crystal  symmetry  system  functional  remark  result  measured
MoW3O12  No. 8  -  HSE06  -  computed bandgap 2.56 eV  -
CuYGe  No. 186  -  PET-OMAD-S (machine-learned potential)  without LO-TO splitting  top zone-centre optical mode 229 cm^-1  -
ZnTeO4  No. 13  -  HSE06  -  softest optical mode frequency at q = 0 (negative if unstable) 103.6 cm^-1  -
RbYIn2F6  R3  -  TM  doubtful: it includes the strain energy of another functional's geometry  formation energy per atom -2.84 eV atom⁻¹  -
In2Ga3NAs4  R3m  -  r²SCAN  -  V/N 22.3 Å³ per atom  -
wurtzite CdTe  No. 186  -  HSE06  -  theoretical density 5.634 g/cc; nearest-neighbor distance averaged over all atoms 2.841 Å; cell length a 4.637 Å; c lattice constant 7.598 Å; average Te-site bond length (4 nearest neighbors) 2.843 Å  density = 5.9 g/cm³ (wurtzite, 300 K), a = 4.57, c = 7.47 Å
VGa  No. 63  (001) in-plane biaxial strain of +1.5%  LDA  -  density of states N(E) averaged over approximately EF ± 0.2 eV 0.632 states/eV per atom; mean magnitude of the group velocity on the Fermi surface 2.667 10⁵ m/s; energy difference ΔE with respect to the unstrained lattice 4.292 meV/atom; average in-plane stress (tensile positive) 3.017 GPa  -
Ga2TeS  R3m  at 1 GPa  MN12-SX  -  computed bandgap 1.33 eV  -
NaBaTa2O6  No. 123  -  r2SCAN+SOC  -  V/N 13.0 Å³ per atom  -
Rh2O3(II)-type Ga2O3  -  +2% uniaxial strain parallel to [001]  MACE-MPA-0 (machine-learned potential)  without LO-TO splitting  top zone-centre optical mode 660 cm^-1  unstrained Ga2O3 (β, C2/m): highest zone-centre phonon = 763 cm⁻¹ (298 K, Ag(10), highest Raman-active mode)
PtSi2  Pnnm  -  r²SCAN  -  computed bandgap 0.00 eV  -
Mo3STe5  No. 156  -  vdW-DF3-opt2  -  formation energy per atom -0.18 eV atom⁻¹  -
CsHF  C2/m  at 1.5 GPa  r²SCAN  without LO-TO splitting  top zone-centre optical mode 4171 cm^-1  -
Sc6SiGeC2  No. 225  (001) in-plane biaxial strain of -0.8%  PBEsol  without LO-TO splitting  top zone-centre optical mode 602 cm^-1  -
W  No. 223  (110) in-plane biaxial strain of -2.4%  HSE06  without LO-TO splitting  top zone-centre optical mode 276 cm^-1  -
delafossite PdCoO2  No. 166  (10-10) in-plane biaxial strain of +1.6%  PBEsol  -  V/N 10.3 Å³ per atom  -